SnGeO4 [Cmmm] / CHGNet 0.3.0 (machine-learned potential) / softest optical mode frequency at q = 0 (negative if unstable): 97.48 cm-1
Cu3Ag2Au [Fmm2] / GGA-PBEsol / theoretical Eg: 0.0 eV
ScGaAl2N4 [P-42m], +1.6% biaxial strain in the (001) plane / GGA-PBE / strain energy: 3.471 meV/atom / mean in-plane stress (negative in compression): 2.938 GPa
AgInTe2 [I-42d] / GGA-PBE / volume per atom: 35 Å³/atom; vs experiment: volume 33.02 Å³/atom (diffraction)
Al2InAs3 [P3m1], on the lattice of InAl2Sb3 / MACE-MPA-0 (machine-learned potential) / single-crystal elastic constant C44: 19.61 GPa / VRH Poisson's ratio: 0.061 / vL (polycrystal): 3.605 km s⁻¹ / S-wave velocity of the polycrystalline material: 2.465 km s⁻¹ / Debye temperature (elastic): 252.3 K
SnTiBa2O6 [Fm-3m], at 2 GPa / rigid-ion Morse (force field) / softest optical mode frequency at q = 0 (negative if unstable): 127.7 cm-1
Ca8Sb4OH2 [I4/mmm] / MACE-MPA-0 (machine-learned potential) (remark: without LO-TO splitting) / maximum zone-center phonon frequency (no LO-TO splitting): 1042 cm-1
YScN2 [P3m1] / PET-MAD-S 1.6 (machine-learned potential) / bulk modulus B0: 116 GPa
α-BeCl2 [Ibam], +1.5% uniaxial strain along [001] / rev-vdW-DF2 / volume per atom: 22 Å³/atom; vs experiment: unstrained BeCl2 (Ibam): volume 22.58 Å³/atom (diffraction)
Hg2Zn2SeSTe2 [Pmm2] / PBE+D3(BJ) / E_form: -0.3 eV per atom
MgZnAl4O8 [Cm], -0.75% biaxial strain in the (001) plane / GGA-PBE / volume per atom: 10 Å³/atom
InGa3As2Sb2 [Amm2] / r²SCAN / volume per atom: 27 Å³/atom
tetragonal GeS2 [I-42d], -1.5% biaxial strain in the (110) plane / DFT-LDA / directional harmonic mean hole mass ⟨1/mh*⟩⁻¹: 0.510 m0 / strain energy: 1.840 meV/atom / mean in-plane stress (negative in compression): -0.931 GPa
GaInSe2 [R3m], +2.4% uniaxial strain along [11-20] / PBE+D3(BJ) / strain energy: 2.845 meV/atom / longitudinal stress in uniaxial tension (+) or compression (−): 1.467 GPa
YIn2GaO6 [R3], on the lattice of ScIn2GaO6 / GGA-PBEsol / average nearest-neighbor distance: 2.024 Å / avg. NN distance at the Y site (6 neighbors): 2.252 Å
Zn3Mg2O5 [Imm2] / r²SCAN / E_form: -2.2 eV per atom
InLa2ScO6 [R3] / BLYP (remark: doubtful: it includes the strain energy of another functional's geometry) / E_form: -3.1 eV per atom
AlGaLu2O6 [R3] / r²SCAN / volume per atom: 11 Å³/atom
MoN [P63mc] / revPBE / E_form: -0.2 eV per atom; vs experiment: MoN (phase not stated): formation enthalpy -70 kJ/mol
CuAu-ordered InGaP2 [P-4m2] / DFT-LDA (remark: without LO-TO splitting) / maximum zone-center phonon frequency (no LO-TO splitting): 347 cm-1; vs experiment: InGaP2 (alloy, F-43m): highest zone-centre phonon 372 cm⁻¹ (infrared transmission)
InScCdO4 [R3m], +3% uniaxial strain along [0001] / GGA-PBE / theoretical Eg: 1.1 eV
Cd2Zn6S6TeSe [Pm] / GGA-PBE / directional harmonic mean hole mass ⟨1/mh*⟩⁻¹: 0.318 m0
In3PSb2 [I4/mmm], at 1 GPa / GGA-PBEsol / electronic density of states near the Fermi level (within about 0.2 eV): 0.581 states/eV per atom
Sn6Ge5Si [Cm] / PW91 / volume per atom: 30 Å³/atom
TiMo3N4 [P2/m] / MACE-MPA-0 (machine-learned potential) (remark: without LO-TO splitting) / maximum zone-center phonon frequency (no LO-TO splitting): 606 cm-1
BSb [P-6m2] / DFT-LDA / softest optical mode frequency at q = 0 (negative if unstable): -177.4 cm-1
Sn2GeS3 [P-3m1] / PET-MAD-S 1.6 (machine-learned potential) / softest optical mode frequency at q = 0 (negative if unstable): -96.35 cm-1
BaPbRu2O6 [Imm2] / LAK / theoretical Eg: 0.0 eV
double perovskite InAgCs2F6 [Fm-3m] / r²SCAN / volume per atom: 19 Å³/atom
layered perovskite MoSr2O4 [I4/mmm], -0.8% biaxial strain in the (100) plane / GGA-PBE / electronic density of states near the Fermi level (within about 0.2 eV): 0.359 states/eV per atom
Al5ScN6 [C2/m] / PET-OMat-S+D3(BJ) (machine-learned potential) (remark: without LO-TO splitting) / maximum zone-center phonon frequency (no LO-TO splitting): 763 cm-1
CuAl3 [Pm-3m] / optB88-vdW / E_form: 0.0 eV per atom